Simulation summary

compound & space group & system & experimental value & method & result \\
\hline
stannite copper zinc tin selenide & - & P = 4 GPa & Cu2ZnSnSe4 (stannite, I-42m) at ambient pressure: a = 5.681, c = 11.34 Å (300 K), density 5.67 g/cm³ (298 K) & GGA-PBEsol & cell parameter a 5.564 Å; lattice parameter c 11.13 Å; ρ 6.044 g/cm³; mean nearest-neighbour distance 2.377 Å; shortest bond length from Zn to its first coordination sphere 2.414 Å; distance from zinc to the furthest atom in its first coordination sphere 2.414 Å \\
monoclinic HfTa$_2$Nb$_2$C$_5$ & Cm, no. 8 & ε$_{biax}$ = +0.8% in the (001) plane & - & PET-OMAD-S (machine-learned potential) & volume per atom 11.3 Å^3/atom \\
tetragonal In$_6$GaP$_5$As$_2$ & I4mm, no. 107 & - & - & PET-OMAD-S (machine-learned potential) & formation enthalpy -0.02 eV per atom \\
A-lanthanum sesquioxide & - & ε$_{biax}$ = +3% in the (0001) plane & La2O3 (C-form, Ia-3): optical gap 5.6 eV (film, onset of strong absorption, UV absorption edge) & GW (G₀W₀@PBE) & calculated smallest direct gap 5.395 eV \\
tetragonal MnCrO$_2$ & I4$_1$/amd, no. 141 & - & - & AM05 & DOS within ~0.2 eV of E$_F$ 0.327 states/eV per atom; spin polarization ratio near the Fermi energy -4.32 %; largest local magnetic moment (spin contribution) 4.150 μB \\
monoclinic CdAl$_2$Se$_2$Te$_2$ & C2, no. 5 & ε$_{biax}$ = +3% in the (001) plane & - & SevenNet-0 (machine-learned potential) & volume per atom 30.9 Å^3/atom \\
orthorhombic trisilver arsenide (Ag$_3$As) & Pmm2, no. 25 & ε$_{biax}$ = +2% in the (001) plane & - & SCAN & DOS within ~0.2 eV of E$_F$ 0.303 states/eV per atom; avg. Fermi velocity v$_F$ 7.405 10⁵ m/s \\
tetragonal BiLiOS & P4/nmm, no. 129 & - & - & DFT-LDA & calculated smallest direct gap 1.548 eV \\
Ta$_6$Co$_{16}$Si$_7$ G phase & - & - & - & GGA-PBE & volume per atom 12.0 Å^3/atom \\
cubic stannous sulfide (SnS) & Fm$\bar{3}$m, no. 225 & fixed PbS cell & unstrained SnS (Pnma): longitudinal speed of sound 3715 m/s (ultrasonic pulse echo), transverse speed of sound 1701 m/s (ultrasonic pulse echo); unstrained SnS (phase not stated): Debye temperature 270 K (80 K) & GGA-PBE & polycrystalline longitudinal sound velocity 4.005 km/s; transverse acoustic velocity v$_T$ in polycrystalline form 2.409 km/s; Θ$_D$ (elastic) 264.5 K \\
trigonal Ge$_2$SbGaTe$_5$ & P3m1, no. 156 & P = 3 GPa & - & rev-vdW-DF2 & DOS within ~0.2 eV of E$_F$ 0.288 states/eV per atom \\
Zn2SSe & P3m1 & - & - & GGA-PBE & cell parameter a 3.949 Å; lattice parameter c 12.94 Å; ρ 4.597 g/cm³; mean nearest-neighbour distance 2.398 Å; shortest Zn nearest-neighbor distance 2.354 Å \\
Al8Te2Se3S3 & Cm & -0.75% biaxial strain in the (100) plane & - & r2SCAN+D3(BJ) & cell parameter a 16.74 Å; unit-cell edge length b 3.735 Å; lattice parameter c 12.88 Å; ρ 3.333 g/cm³; mean nearest-neighbour distance 2.415 Å; shortest bond length from Al to its first coordination sphere 2.338 Å \\
half-Heusler VFeSb & - & - & a = 5.823 Å (MgAgAs type (half-Heusler)) & GGA-PBE & ρ 7.811 g/cm³; mean nearest-neighbour distance 2.508 Å; cell parameter a 5.793 Å; mean V-site bond distance (CN = 4) 2.508 Å \\
orthorhombic Ge$_2$N$_2$O & Cmc2$_1$, no. 36 & - & a = 9.312, b = 5.755, c = 5.105 Å (diffraction, on the paper's own axes) & GGA-PBEsol & ρ 4.538 g/cm³; mean nearest-neighbour distance 1.790 Å; cell parameter a 9.344 Å; unit-cell edge length b 5.784 Å; lattice parameter c 5.126 Å; mean Ge-site bond distance (CN = 4) 1.816 Å \\
Pb2ZnN2 & I4/mmm & - & - & GGA-PBEsol & ρ 9.446 g/cm³; mean nearest-neighbour distance 2.015 Å; cell parameter a 3.878 Å; lattice parameter c 11.87 Å; mean Zn-site bond distance (CN = 2) 1.837 Å \\